Simulation summary

Task: estimate the HSE06@PBE result for cadmium metastannate (R32, No. 155) (biaxially strained by +3% in the (112̄0) plane, cell otherwise fixed).
Answer: theoretical electronic band gap 1.5 eV
In experiments on unstrained CdSnO3 (Pnma), the optical gap is 3.0 eV (at an unstated temperature).

Task: estimate the DFT-PBEsol result for Sr₂HfSnO₆ (C2/m, No. 12).
Answer: harmonic average of the effective mass of holes over crystal directions 1.986 mₑ, Voigt–Reuss–Hill shear modulus 81.19 GPa, VRH Young's modulus 209.0 GPa, νH 0.287 and vL (polycrystal) 6.199 km s⁻¹